Calculated properties

compound  symmetry  method  B_0 [GPa]  experiment
CuInSe2  R3m  PET-MAD-S 1.6 (machine-learned potential)  55  CuInSe2 (I-42d): bulk modulus 72 GPa (X-ray diffraction in a diamond anvil cell)